- rubidium lead thallium bromide (RbPbTlBr6) (P312): SevenNet-l3i5+D3(BJ) (machine-learned potential) volume 38.3 Å^3/atom
- chalcopyrite In0.5Ga0.5Sb: GGA-PBEsol elastic stiffness constant C44 32.25 GPa, maximum zone-centre phonon frequency ω_max of the modelled cell 211.1 1/cm, Hill-averaged Poisson ratio 0.273, empirical Vickers hardness estimate 3.788 GPa, aggregate compressional wave velocity V_P 3.769 km s⁻¹, shear sound speed (polycrystalline) 2.106 km s⁻¹
- CdAsP (I212121): r²SCAN density 5.061 g/cm³, average nearest-neighbor distance 2.426 Å, a-axis length 4.600 Å, lattice constant b 7.623 Å, lattice constant c 8.172 Å, average distance d_avg from As to the 4 nearest atoms 2.534 Å
- magnesium palladium oxide (MgPdO3) (R-3): PET-OMat-S (machine-learned potential) (remark: without LO-TO splitting) highest phonon wavenumber at q = 0 (without LO–TO splitting) 622 1/cm
- stannite Cu2HgGeS4: PBE0 calculated lowest direct bandgap 1.726 eV; vs measured: Cu2HgGeS4 (high-temperature orthorhombic, Pmn21): band gap = 1.6 eV
- zinc hafnium nitride (ZnHfN2) (I-42d): PET-MAD-S 1.6 (machine-learned potential) (remark: without LO-TO splitting) highest phonon wavenumber at q = 0 (without LO–TO splitting) 717 1/cm
- 15R-silicon carbide, -1.6% strain applied along the [11-20] axis: Tersoff (force field) volume 10.2 Å^3/atom; vs measured: unstrained SiC (P3m1): volume = 10.33 Å³/atom (diffraction)
- magnesium cadmium zinc sulfide (Mg2CdZnS4) (P-4m2): r²SCAN ΔE_f -1.28 eV/atom
- CuAg2SbTe4 (Cmmm): HSE06 average DOS within approximately ±0.4 eV of the Fermi level 0.394 states/eV per atom, maximum zone-centre phonon frequency ω_max of the modelled cell 141.4 1/cm
- lithium copper scandium sulfide (LiCuSc2S4) (I-42m): LDA volume 20.4 Å^3/atom
- ordered CdSe0.25Te0.75 (Cmmm): revTPSS average DOS within approximately ±0.2 eV of the Fermi level 0.422 states/eV per atom
- Sc2NiBi (Amm2): r²SCAN volume 21.1 Å^3/atom
- CdHg2ZnTeS3 (Amm2): GAM (remark: without LO-TO splitting) highest phonon wavenumber at q = 0 (without LO–TO splitting) 257 1/cm
- RaSrMgMoO6 (F-43m): GGA-PBEsol calculated band gap 2.16 eV
- ferroelectric lithium tantalate (R3c): r²SCAN a-axis length 5.137 Å, lattice constant c 13.80 Å, density 7.453 g/cm³, average nearest-neighbor distance 1.936 Å, d_min(Ta–first shell) 1.911 Å, maximum first-shell bond length around tantalum 2.073 Å; vs measured: a = 5.159, c = 13.76 Å (rhombohedral), density = 7.454 g/cm³ (trigonal, 298 K, X-ray density)
- magnesium zinc sulfide (Mg2ZnS3) (Cc), lattice fixed to that of Mg2ZnSe3: r²SCAN (remark: without LO-TO splitting) highest phonon wavenumber at q = 0 (without LO–TO splitting) 281 1/cm